DFT results

Co3Pd (Imm2) by EAM (force field) → volume 12.2 Å³/atom
Pb₂ZnWO₆ (lead zinc tungstate) (I4/m), at 3 GPa by SevenNet-0 (machine-learned potential) → volume 13.1 Å³/atom
NpGa3 (P4/mmm) by PBEsol (remark: not the ground state) → volume 18.4 Å³/atom
Cu₂MnAlO₄ (P-3m1) by PBEsol (remark: doubtful) → volume 9.9 Å³/atom
Ce₂PdIn₈ (P4/mmm), at 1 GPa by PET-OMat-S (machine-learned potential) → volume 24.7 Å³/atom
FePt₃ (I4/mmm) by SevenNet-l3i5 (machine-learned potential) (remark: not the ground state) → volume 14.7 Å³/atom; vs lab value: FePt3 (Pm-3m): volume = 14.42 Å³/atom (diffraction)
C₂Si₃ (Imma) by r2SCAN → volume 12.3 Å³/atom
AuAlSiSe₄ (I-4) by MS2 → volume 23.8 Å³/atom
SnBrI (Pnma), +1% biaxial strain in the (001) plane by rVV10 → volume 35.0 Å³/atom
SrMg2Ti2O7 (P1), Cm order with 67% unlike pairs by HSE06 → volume 11.3 Å³/atom
Pb3Ge5Se2Te6 (Cm), +0.5% uniaxial strain along [100] by PET-OMat-S (machine-learned potential) → volume 30.3 Å³/atom
InGaTe3 (R3m) by BEEF-vdW → volume 30.6 Å³/atom
Zn₄NiMnGa₂ (P4/mmm) by r2SCAN (remark: not the ground state) → volume 14.2 Å³/atom
SrBiO₃ (C2/m) by SevenNet-l3i5 (machine-learned potential) → volume 16.2 Å³/atom; vs lab value: SrBiO3 (P21/c): volume = 15.38 Å³/atom (diffraction)
Rh₂Cu₇ (Fmmm) by r2SCAN → volume 12.0 Å³/atom
HRhS₂ (Pmn2₁), +0.8% biaxial strain in the (010) plane by rev-vdW-DF2 → volume 16.0 Å³/atom
Y₄Pt₃Ga (Pmm2), +2% biaxial strain in the (001) plane by PBEsol → volume 22.3 Å³/atom
C14H14N4O6 (P-1), at 2 GPa by PET-OMat-S+D3(BJ) (machine-learned potential) → volume 8.1 Å³/atom; vs lab value: C14H14N4O6 (P-1) at ambient pressure: volume = 9.58 Å³/atom (150 K, diffraction)
Rh₄NiCu₅ (P3m1), +1% biaxial strain in the (0001) plane by PET-OMat-S (machine-learned potential) → volume 13.0 Å³/atom
Na₂ScMnO₄ (P2/m) by PBEsol → volume 11.0 Å³/atom
HfTa2S2Se4 (P3m1), +3% biaxial strain in the (0001) plane by r2SCAN+D3(BJ) → volume 24.0 Å³/atom
LiNaBi₂Se₄ (P2/m) by r2SCAN → volume 25.7 Å³/atom
Ni₅Ge (C2/m), +2% biaxial strain in the (100) plane by PBEsol → volume 11.0 Å³/atom
Ta2Sn2S7Se (P3m1), at 0.5 GPa by HSE06+D3(BJ) → volume 19.9 Å³/atom